Compound; Space group; Method; Remark; Volume per atom [Å^3/atom]; measured
rhombohedral Bi2Te3; No. 166; B3LYP; it relaxed far from the starting structure; 51.4; volume 33.87 Å³/atom (diffraction)